Computed values

Task: estimate the SCAN result for ordered Cd0.5Zn0.5S (No. 156) (+3% isotropic strain within the (10-10) plane).
Answer: theoretical minimum direct energy gap 1.479 eV

Experimentally, CoGa3 (P42/mnm) has a band gap of 0 eV (tetragonal, a metal, no gap).
Task: estimate the PBE result for CoGa3 intermetallic (No. 136).
Answer: theoretical band gap 0.00 eV

In the lab, unstrained Pd3Fe (Pm-3m) shows a saturation moment per atom of 1.147 μB (experimental moment per unit cell).
Task: estimate the optB86b-vdW result for Pd3Fe (R-3m) (on the lattice of Ni3Fe).
Answer: magnetic moment 0.72 μB/atom

Task: estimate the PBE result for MnFe2Co2 intermetallic (No. 69) (-2% isotropic strain within the (001) plane).
Answer: DOS within ~0.2 eV of EF 1.338 states/eV per atom, spin polarization near the Fermi level -16.32 %, max. atomic spin moment ms 2.262 Bohr magnetons, strain energy 11.56 meV/atom and mean in-plane normal stress in the tension-positive convention -8.674 GPa

Q: What does PET-OMat-S (machine-learned potential) give for Zn6S2Se3Te (No. 8) (uniaxial [010] strain of -3.6%)?
A: The strain energy is 7.577 meV/atom and the uniaxial stress (tension positive) is -2.936 GPa.

Q: What does PBE give for MnP-type CrP (Pnma) (+1.5% biaxial strain in the (001) plane, other dimensions held)?
A: The DOS within ~0.2 eV of EF is 0.844 states/eV per atom.

Q: What does PBE give for GePb2 (No. 164)?
A: The DOS within ~0.2 eV of EF is 0.237 states/eV per atom.

Q: What does PBEsol give for CsCl-type CsAu (Pm-3m) (at 4 GPa)?
A: The electron band mass is 0.16 m_0.